Calculated properties

At the r²SCAN level, ZrLa$_{2}$O$_{5}$ (P2$_{1}$/c, monoclinic) shows a volume of 14.2 Å3/atom.
According to r²SCAN, Pd$_{6}$Se (Pnma, orthorhombic) has a volume of 15.9 Å3/atom.
At the r2SCAN+rVV10 level, ZnB4Sb3 (P1, #1) shows a volume of 17.5 Å3/atom.
According to r²SCAN, Nb$_{2}$SnO$_{7}$ (C2/c, monoclinic) has a volume of 12.1 Å3/atom.
At the r²SCAN level, CrZrGe$_{2}$ (Pbam, orthorhombic) (spin polarization neglected) shows a volume of 15.8 Å3/atom.
According to r²SCAN, Al$_{3}$FeN$_{4}$ (P3m1, trigonal) has a volume of 10.6 Å3/atom.
According to r2SCAN+rVV10, SnRuSi$_{2}$As$_{5}$ (Pbca, orthorhombic) has a volume of 20.7 Å3/atom.
According to r2SCAN+U, AlV(BO3)2 (R-3) has a volume of 8.4 Å3/atom.
At the r²SCAN level, Li2Ti2VN5 (C2/c) shows a volume of 10.6 Å3/atom.
According to LAK, K$_{2}$CsP (Fm$\bar{3}$m, cubic) has a volume of 33.1 Å3/atom.
At the r2SCAN+rVV10 level, RuZrP$_{2}$ (Cmcm, orthorhombic) shows a volume of 15.7 Å3/atom.
At the r²SCAN level, GaTa3N6 (I41/amd) shows a volume of 12.4 Å3/atom.
According to r2SCAN+rVV10, NaLiPdSe2 (Cmc21) has a volume of 19.9 Å3/atom.
At the r2SCAN+U level, HfO2 (Pbcn) shows a volume of 12.2 Å3/atom. When HfO2 (P21/c) is measured, the volume is 11.53 Å³/atom (diffraction).
According to r²SCAN, In$_{3}$CuSi$_{2}$ (P$\bar{3}$m1, trigonal) has a volume of 22.2 Å3/atom.
According to r²SCAN, TaZrInN4 (Pnma, #62) has a volume of 12.0 Å3/atom.
At the r²SCAN level, HfMgF$_{6}$ (Fm$\bar{3}$m, cubic) shows a volume of 15.7 Å3/atom.
At the r2SCAN+U level, MnMg$_{4}$O$_{5}$ (P2/c, monoclinic) shows a volume of 9.6 Å3/atom.
At the r2SCAN+rVV10 level, Si$_{4}$SO$_{10}$ (C2, monoclinic) shows a volume of 15.1 Å3/atom.
At the r2SCAN+U+rVV10 level, FeWBr3Cl3 (Cc) shows a volume of 26.6 Å3/atom.
According to r²SCAN, ZrNbAl (Pmmm) has a volume of 18.8 Å3/atom.
At the r2SCAN+U level, ReMo$_{2}$O$_{8}$ (C2/m, monoclinic) shows a volume of 15.2 Å3/atom.
According to r2SCAN+rVV10, BiInNbTe5 (P1) has a volume of 33.2 Å3/atom.
According to r²SCAN, Pt$_{2}$Ni$_{13}$ (P$\bar{1}$, triclinic) has a volume of 11.7 Å3/atom.